Compound & Space group & Case & Theory & Remark & Result & expt. \\
\hline
LaSc$_{2}$O$_{4}$ & #141 & Mo on the Sc site, 1 out of 8 & HSE06 & - & average DOS within approximately ±0.4 eV of the Fermi level 0.007 states/eV per atom; total magnetization of the cell 1 Bohr magnetons; maximum atom-resolved spin moment 1.007 Bohr magnetons & - \\
Sn6GeSi5 & Pm & Al substituting for Si (site 3 of 5), 1 in 10 & LDA & - & average DOS within approximately ±0.4 eV of the Fermi level 0.173 states/eV per atom & - \\
YZnIn6 & P4/mmm & Al substituting for In (site 1 of 2), 1 in 24 & HSE06 & - & average DOS within approximately ±0.4 eV of the Fermi level 0.414 states/eV per atom & - \\
La$_{2}$FeIr$_{4}$Ge$_{3}$ & #115 & - & PBEsol & not the ground state & average DOS within approximately ±0.4 eV of the Fermi level 0.638 states/eV per atom; spin polarization ratio near the Fermi energy -14.53 %; maximum atom-resolved spin moment 2.522 Bohr magnetons & - \\
ErPdCu$_{4}$ & #216 & Ni on the Pd site, 1 out of 4 & HISS & - & average DOS within approximately ±0.4 eV of the Fermi level 0.364 states/eV per atom; spin polarization ratio near the Fermi energy 8.61 %; total magnetization of the cell 13.81 Bohr magnetons; maximum atom-resolved spin moment 3.104 Bohr magnetons & - \\
Ti$_{3}$Pt & #223 & Ag on the Ti site, 1 out of 24 & PBEsol & - & average DOS within approximately ±0.4 eV of the Fermi level 1.114 states/eV per atom & - \\
Ti$_{4}$N$_{3}$ & #139 & - & r2SCAN & - & average DOS within approximately ±0.4 eV of the Fermi level 0.528 states/eV per atom & - \\
Sr5Pd2Sn & Fmmm & neutral Sn-on-Pd antisite, 32-atom cell & r²SCAN+D3(BJ)-ATM & - & average DOS within approximately ±0.4 eV of the Fermi level 0.520 states/eV per atom & - \\
CsRb$_{2}$OsO$_{4}$ & #119 & - & r²SCAN+D3(BJ) & doubtful: the cell's symmetry or starting geometry may have kept it from a lower structure & average DOS within approximately ±0.4 eV of the Fermi level 0.353 states/eV per atom; spin polarization ratio near the Fermi energy 98.50 % & - \\
SrCa$_{2}$LaIr & #10 & Pt on the Ir site, 1 out of 6 & PBEsol & - & average DOS within approximately ±0.4 eV of the Fermi level 0.744 states/eV per atom & - \\
pyrochlore Mn$_{2}$Sb$_{2}$O$_{7}$ & - & neutral Mn vacancy, 44-atom host supercell & r2SCAN & not the ground state & average DOS within approximately ±0.4 eV of the Fermi level 0.120 states/eV per atom; spin polarization ratio near the Fermi energy 99.60 %; total magnetization of the cell 33 Bohr magnetons; maximum atom-resolved spin moment 4.616 Bohr magnetons & - \\
LaIrGe2Si & I4mm & neutral Si-on-Ge antisite, 25-atom cell & r2SCAN & - & average DOS within approximately ±0.4 eV of the Fermi level 0.303 states/eV per atom & - \\
Co$_{3}$Al & #139 & - & r2SCAN & - & average DOS within approximately ±0.4 eV of the Fermi level 0.766 states/eV per atom; spin polarization ratio near the Fermi energy -61.22 %; G$_{VRH}$ 93.05 GPa; Young's modulus (Voigt–Reuss–Hill average) 238.7 GPa; maximum atom-resolved spin moment 2.094 Bohr magnetons; isotropic Poisson ratio (VRH) 0.283 & - \\
Y$_{5}$Ge$_{3}$C & #193 & Zn on the Ge site, 1 out of 12 & LDA & - & average DOS within approximately ±0.4 eV of the Fermi level 0.528 states/eV per atom & - \\
Pt$_{2}$S$_{3}$ & #166 & neutral Pt vacancy (3-fold site), 40-atom host supercell & LDA & - & average DOS within approximately ±0.4 eV of the Fermi level 0.261 states/eV per atom & - \\
Cs$_{2}$Mo$_{3}$As$_{3}$ & #187 & Pb on the As site (site 2 of 2), 1 out of 12 & r2SCAN & - & average DOS within approximately ±0.4 eV of the Fermi level 0.503 states/eV per atom & - \\
CaAu2Zn5 & Immm & neutral Au-on-Zn antisite (10-fold site), 24-atom cell & vdW-DF-C09 & - & average DOS within approximately ±0.4 eV of the Fermi level 0.368 states/eV per atom & - \\
Ru$_{3}$NiAl$_{6}$ & #38 & - & HSE06 & - & average DOS within approximately ±0.4 eV of the Fermi level 0.237 states/eV per atom & - \\
Co2FeAl & Fm-3m & - & r²SCAN+rVV10 & - & average DOS within approximately ±0.4 eV of the Fermi level 0.365 states/eV per atom; spin polarization ratio near the Fermi energy 0.28 %; maximum atom-resolved spin moment 2.942 Bohr magnetons & CoFe0.5Al0.5 (Pm-3m): ordered moment 2.68 μB (film, 10 nm, for Fe, 300 K, XMCD sum rules) \\
ScIrGa$_{2}$ & #11 & Ti on the Sc site, 1 out of 8 & r2SCAN & - & average DOS within approximately ±0.4 eV of the Fermi level 0.533 states/eV per atom & - \\
La$_{5}$Co$_{2}$Te & #69 & I on the Te site, 1 out of 4 & M11-L & doubtful: the cells may differ in a second way, such as a distortion that only some of them made, so their differences needn't come from the stated change & average DOS within approximately ±0.4 eV of the Fermi level 0.945 states/eV per atom & - \\
La$_{2}$Ni$_{2}$Ga & #15 & Cd on the Ga site, 1 out of 6 & HISS & - & average DOS within approximately ±0.4 eV of the Fermi level 0.505 states/eV per atom & - \\
A15 Cr$_{3}$Ir & - & W on the Ir site, 1 out of 8 & r²SCAN-L & - & average DOS within approximately ±0.4 eV of the Fermi level 1.338 states/eV per atom & - \\
Hf$_{2}$TiSe$_{6}$ & #162 & - & rev-vdW-DF2 & - & average DOS within approximately ±0.4 eV of the Fermi level 0.268 states/eV per atom & - \\
Ca3ZnO & R-3m & Cl substituting for O, 1 in 7 & PBEsol & - & average DOS within approximately ±0.4 eV of the Fermi level 0.638 states/eV per atom & - \\
CoAlF6 & R-3 & Hg substituting for Al, 1 in 4 & PBEsol & - & average DOS within approximately ±0.4 eV of the Fermi level 0.447 states/eV per atom; spin polarization ratio near the Fermi energy -73.51 %; maximum atom-resolved spin moment 3.147 Bohr magnetons & - \\
TaIrCoAl & P4mm & Nb substituting for Ta, 1 in 8 & PBEsol & - & average DOS within approximately ±0.4 eV of the Fermi level 0.634 states/eV per atom & - \\
La2RuNi3As4 & C222 & P substituting for As (site 2 of 3), 1 in 12 & r2SCAN & - & average DOS within approximately ±0.4 eV of the Fermi level 0.540 states/eV per atom & - \\
ZrV$_{3}$Mo$_{2}$N$_{6}$ & #156 & - & HSEsol & - & average DOS within approximately ±0.4 eV of the Fermi level 0.390 states/eV per atom & - \\
La$_{2}$AgZn$_{4}$Ge$_{3}$ & #21 & Sn on the Ge site (4-fold site), 1 out of 9 & optB88-vdW & - & average DOS within approximately ±0.4 eV of the Fermi level 0.312 states/eV per atom & - \\
CaBSi & #187 & C on the B site, 8.33% C-doped & rMS-RPBEl & - & average DOS within approximately ±0.4 eV of the Fermi level 0.300 states/eV per atom & - \\
Pt$_{5}$Sn$_{2}$ & #123 & Bi on the Sn site (12-fold site), 25% Bi-doped & r²SCAN+D3(BJ)-ATM+SOC & - & average DOS within approximately ±0.4 eV of the Fermi level 0.359 states/eV per atom & - \\